First-principles data

When tetragonal ZrRu₄Ga₃ (P4/mmm) is calculated with DFT (PBEsol), the frequency of the lowest Γ-point optical mode (negative values denote imaginary frequencies) is 110.3 cm⁻¹, the phonon-limited basal-plane resistivity at 300 K is 17.46 μΩ·cm, the c-axis ρe-ph at 300 K is 19.26 μΩ·cm, the electron-phonon coupling constant λ is 0.322 and the mean free path of electrons at 300 K is 5.788 nm.
We ran TASK on M-type LuTaO₄ ((001)-plane biaxial strain: -0.8%) and found that its calculated lowest direct bandgap is 5.330 eV.
We ran MACE-MPA-0 (machine-learned potential) on MgZr2Rh (P4mm) and found that its cell volume per atom is 19.6 Å^3/atom.
We ran hybrid DFT (HSE06) on half-Heusler ZrNiGe (F-43m) and found that its bulk modulus B0 is 152 GPa.
We ran DFT (r2SCAN) on rhombohedral InGa₃P₃Sb (R3m) ((0001)-plane biaxial strain: +0.5%) and found that its frequency of the lowest Γ-point optical mode (negative values denote imaginary frequencies) is 45.85 cm⁻¹.
We ran DFT (PBEsol) on tetragonal K₂MgI₄ (I4/mmm) (remark: doubtful: two programs disagree under PBEsol) and found that its harmonic mean of the directional hole effective masses is 1.177 m₀, its Poisson's ratio νH in the Hill approximation is 0.325, its transverse elastic wave velocity in the polycrystal is 1.282 km s⁻¹ and its Debye temperature from elastic constants is 124.2 K.
When InGaAl2P4 (P-42m) (+0.8% uniaxial strain along [001]) is calculated with DFT (r2SCAN), the average transverse strain is -0.256 %.
When Sn2Ge2SSe3 (R3m) is calculated with DFT (PBEsol) (remark: doubtful: the gap is so narrow that the bands may be inverted), the harmonic mean of the directional hole effective masses is 0.346 m₀.
When BiGeSbSe4 (R3m) is calculated with r2SCAN+rVV10, the ρ is 6.418 g/cm^3, the average nearest-neighbor distance is 2.795 Å, the a is 4.029 Å, the lattice parameter c is 39.72 Å and the ⟨dNN⟩ (Bi site, 6-fold coordination) is 2.940 Å.
We ran r2SCAN+rVV10 on Zr2Pt2GaAs (I-42d) and found that its heat of formation is -1.12 eV/atom.
When δ-NiIn (Pm-3m) is calculated with DFT (r2SCAN), the calculated bandgap is 0.00 eV.
When trigonal ZrMo₂S₈ (P-3m1) is calculated with rVV10, the conduction-band effective mass is 0.77 m₀.
We ran DFT (PBEsol) on tetragonal Ir₄NiAu (P4/mmm) and found that its elastic constant C33 is 366.6 GPa, its elastic constant C44 is 135.4 GPa, its Poisson's ratio νH in the Hill approximation is 0.307, its longitudinal wave speed cL in a polycrystal is 4.823 km s⁻¹, its transverse elastic wave velocity in the polycrystal is 2.544 km s⁻¹ and its Debye temperature from elastic constants is 351.3 K.
We ran PET-OMAD-S (machine-learned potential) on tetragonal In₅As₂Sb₃ (I-4m2) and found that its G_VRH is 21.09 GPa, its VRH Young's modulus is 54.91 GPa, its elastic constant C11 is 79.82 GPa, its elastic constant C12 is 22.01 GPa, its elastic constant C13 is 37.71 GPa and its elastic constant C33 is 61.45 GPa.
When CaHfO3 (R3c) is calculated with MACE-MPA-0 (machine-learned potential), the cell volume per atom is 13.3 Å^3/atom.
We ran DFT-LDA on chalcopyrite AgGaSe₂ and found that its frequency of the lowest Γ-point optical mode (negative values denote imaginary frequencies) is 28.52 cm⁻¹.
We ran DFT (PBEsol) on hexagonal Ta₂Nb₂VN₅ (P-6m2) and found that its D(E) averaged from about 0.2 eV below to about 0.2 eV above EF is 0.110 states/eV per atom, its G_VRH is 239.8 GPa, its VRH Young's modulus is 584.5 GPa, its elastic constant C11 is 627.8 GPa, its elastic constant C12 is 213.3 GPa and its elastic constant C13 is 150.6 GPa.
We ran r2SCAN+rVV10 on T′-La2CuO4 (I4/mmm) and found that its heat of formation is -2.92 eV/atom.
We ran PET-OMat-S (machine-learned potential) on Ca2PtAuP2 (Amm2) and found that its cell volume per atom is 20.8 Å^3/atom.
We ran PET-OMat-S (machine-learned potential) on SrMgCu2Zn2 (P-3m1) and found that its elastic constant C44 is 20.36 GPa, its Poisson's ratio νH in the Hill approximation is 0.282, its longitudinal wave speed cL in a polycrystal is 4.116 km s⁻¹, its transverse elastic wave velocity in the polycrystal is 2.267 km s⁻¹ and its Debye temperature from elastic constants is 277.8 K.
We ran PET-OMAD-S+D3(BJ) (machine-learned potential) on triclinic Al₄Se₅S (P1) and found that its cell volume per atom is 22.6 Å^3/atom.
We ran rVV10 on orthorhombic Cl (Fmmm) (pressurized to 2 GPa) (remark: without LO-TO splitting) and found that its highest optical phonon frequency at Γ is 456 cm⁻¹. Measurements on Cl (Cmce) at ambient pressure find a highest zone-centre phonon of 540 cm⁻¹ (15 K, Raman spectroscopy).
We ran r2SCAN+SOC on orthorhombic ScZr₂N (Cmmm) and found that its calculated bandgap is 0.00 eV.
We ran DFT (r2SCAN) on IrRhCu2 (P4mm) and found that its cell volume per atom is 12.8 Å^3/atom.
We ran r2SCAN+D3(BJ) on monoclinic SbAs₃O₂S₄ (Cm) and found that its direction-averaged optical dielectric constant is 9.072 and its long-wavelength refractive index n∞ averaged over polarisation directions is 3.012.
When BaCaZnTe3 (Cmcm) (+2.25% shear strain between [001] and [100]) is calculated with PET-OMat-S (machine-learned potential), the E_strained − E_unstrained is 0.931 meV/atom and the shear stress is 0.385 GPa.
We ran DFT (PBEsol) on trigonal Zn₈Te₇S (P3m1) (remark: doubtful) and found that its static k value is 11.1.
When rhombohedral In₃Te₄ (R-3m) ((0001)-plane biaxial strain: -1%) is calculated with r2SCAN+D3(BJ), the frequency of the lowest Γ-point optical mode (negative values denote imaginary frequencies) is 21.35 cm⁻¹.
When tetragonal LiAlS₂ (I-42d) is calculated with rVV10, the heat of formation is -1.44 eV/atom.
We ran DFT-LDA on monoclinic In₂Al₂N₃P (Cm) and found that its cell volume per atom is 14.7 Å^3/atom.
We ran r2SCAN+SOC on tetragonal Mo₄Al (I4/m) and found that its cell volume per atom is 15.4 Å^3/atom.
We ran OFR2 on tetragonal Ga₂AlAsSb₂ (I-4m2) and found that its heat of formation is 0.04 eV/atom.